rigid-ion Morse (force field) gives NiAs-type BaO (P63/mmc) (-2% biaxial strain in the (10-10) plane) an average volume per atom of 20 Å³ per atom.
AM05 gives K₂TlInCl₈ (potassium thallium indium chloride) (I4̄) (pressurized to 3 GPa) an average volume per atom of 27 Å³ per atom.
r2SCAN predicts that Heusler TiCo₂Ga (under biaxial strain of +1.5% in the (001) plane) has an average volume per atom of 12 Å³ per atom. Measurements on unstrained TiCo2Ga (Fm-3m) find a volume of 12.50 Å³/atom (diffraction).
PET-OMat-S (machine-learned potential) gives MoN (molybdenum nitride) (P6₃/mmc) (pressurized to 4.5 GPa) an average volume per atom of 10 Å³ per atom. In the lab, MoN (P63mc) at ambient pressure shows a volume of 10.01 Å³/atom (diffraction).
r2SCAN gives NaKS (sodium potassium sulfide) (P4/nmm) an average volume per atom of 28 Å³ per atom.
SCAN+rVV10 predicts that NiGaSb (nickel gallium antimonide) (R3̄m) has an average volume per atom of 17 Å³ per atom.
PET-OMat-S (machine-learned potential) gives Sr₂MnSO₆ (Fm3̄m) (remark: not the ground state) an average volume per atom of 12 Å³ per atom.
rev-vdW-DF2 predicts that 3R-MoSSe (R3m) (at 4 GPa) has an average volume per atom of 18 Å³ per atom.
optB86b-vdW gives Nb₅C₂N₃ (P6̄m2) an average volume per atom of 11 Å³ per atom.
SevenNet-l3i5 (machine-learned potential) predicts that HfPtO₄ (hafnium platinum oxide) (I4₁md) has an average volume per atom of 12 Å³ per atom.
r2SCAN predicts that CoPtGe₂Si₂ (R3̄m) has an average volume per atom of 15 Å³ per atom.
MACE-MPA-0 (machine-learned potential) predicts that HgTe (P42/mnm) has an average volume per atom of 39 Å³ per atom. In the lab, HgTe (F-43m) shows a volume of 33.70 Å³/atom (diffraction).
HSE06 gives Ag₂B₂Te₃Se (C2) an average volume per atom of 23 Å³ per atom.
HSE06 predicts that SnGe₅Se₅Te (P3m1) (pressurized to 1.5 GPa) has an average volume per atom of 24 Å³ per atom.
r2SCAN gives MgSe₂ (magnesium selenide) (R3̄m) (under biaxial strain of +1.2% in the (0001) plane) an average volume per atom of 25 Å³ per atom.
PET-OMAD-S (machine-learned potential) predicts that RuPd₃Al₄ intermetallic (Im3̄m) has an average volume per atom of 14 Å³ per atom.
rVV10 predicts that alpha-PbO (P4/nmm) (under biaxial strain of -1.5% in the (110) plane) has an average volume per atom of 20 Å³ per atom. Experiment gives unstrained PbO (P4/nmm) a volume of 19.83 Å³/atom (295 K, diffraction).
r2SCAN gives CaSiP₂O₈ (C2/m) an average volume per atom of 11 Å³ per atom.
PBEsol predicts that Cs₃Bi₂Br₉ (cesium bismuth bromide) (P3̄m1) has an average volume per atom of 38 Å³ per atom. In experiments on it, the volume is 38.79 Å³/atom (diffraction).
HSE06 predicts that BaSr3O3 (R3m) has an average volume per atom of 28 Å³ per atom.
r2SCAN+rVV10 predicts that AgAu₄Sn intermetallic (F4̄3m) has an average volume per atom of 19 Å³ per atom.
PBEsol gives MgCd₂ZnO₄ (magnesium cadmium zinc oxide) (R3m) an average volume per atom of 14 Å³ per atom.
HSE06 predicts that CoSn₂ intermetallic (I4/mcm) (uniaxially strained by -1.5% along [110]) has an average volume per atom of 18 Å³ per atom. As measured, unstrained CoSn2 (I4/mcm) has a volume of 18.42 Å³/atom (diffraction).
r2SCAN predicts that NbPd₄ intermetallic (I4/m) (under biaxial strain of -0.5% in the (001) plane) has an average volume per atom of 15 Å³ per atom.
HSE06 predicts that BeZnS₂ (beryllium zinc sulfide) (Pmn2₁) has an average volume per atom of 17 Å³ per atom.
vdW-DF3-opt1 predicts that Cu₆SnWSe₈ (copper tin tungsten selenide) (F4̄3m) has an average volume per atom of 22 Å³ per atom.
PBEsol predicts that TiVGe (titanium vanadium germanide) (Ima2) has an average volume per atom of 15 Å³ per atom.
LDA predicts that LaBr2I (Cmcm) (remark: doubtful: it relaxed to a cell whose proportions differ from the given one's by over 8%) has an average volume per atom of 30 Å³ per atom.
optB86b-vdW predicts that Cs2Na3H5 (C2/m) has an average volume per atom of 20 Å³ per atom.
AM05 predicts that Sr₂HfSnO₆ (strontium hafnium tin oxide) (C2/m) has an average volume per atom of 14 Å³ per atom.
PET-OMat-S (machine-learned potential) predicts that Ni₂CuAl intermetallic (P4/mmm) has an average volume per atom of 12 Å³ per atom.
GAM gives TaTiFe₄ intermetallic (F4̄3m) (remark: doubtful) an average volume per atom of 14 Å³ per atom.